Calculated properties

Within N12, rhombohedral BaTiO3 is found to have an electron band mass of 1.35 m_e. In the lab, BaTiO3 (P4mm) shows an electron mass of 6.5 m_e.
Cd2SnO4 [C2/m, no. 12] was studied in LDA, where its electron band mass equals 0.23 m_e. When Cd2SnO4 (alloy, Fd-3m) is measured, the electron mass is 0.35 m_e (film, Drude fit of reflectance and transmittance).
Within HSE06, CaMg2CdTe3Se [Immm] is found to have an electron band mass of 0.23 m_e.
Within MS-B86bl, Ba2ThCu2Se5 [C2/m, no. 12] is found to have an electron band mass of 0.55 m_e.
Within r²SCAN, La6SeSO6 [R3, no. 146] is found to have an electron band mass of 0.78 m_e.
Within PBEsol, ScGaO3 [C2/c, no. 15] is found to have an electron band mass of 0.48 m_e.
GeSbSe [C2/m, no. 12] was studied in r2SCAN+D3(BJ) (remark: doubtful: the gap is so narrow that the bands may be inverted), where its electron band mass equals 0.44 m_e.
Ga2InP2As [Pmm2] was studied in PBEsol, where its electron band mass equals 0.06 m_e.